{"formula": "Bi2Pd", "sg": "I4/mmm", "xc": "r²SCAN", "density ρ [g/cm^3]": 11.51, "avg. NN distance r_NN [angstrom]": 2.970, "length of lattice vector a [angstrom]": 3.388, "c-axis lattice parameter [angstrom]": 13.18, "⟨d_NN⟩ (Bi site, 9-fold coordination) [angstrom]": 3.216, "measured": "density 11.87 g/cm³ (β, X-ray density), a = 3.362, c = 12.983 Å (body-centred tetragonal beta phase)"}
{"formula": "orthorhombic ordered Mg0.2Cd0.4Zn0.4S", "sg": "Imm2, #44", "xc": "HSEsol", "calculated min. direct gap [eV]": 2.715, "hole effective mass (harmonic mean over directions) [m_0]": 0.533, "Voigt–Reuss–Hill shear modulus [GPa]": 24.13, "Young's modulus E in the Hill approximation [GPa]": 64.95, "VRH Poisson's ratio": 0.346, "polycrystalline longitudinal sound velocity [km s⁻¹]": 5.003}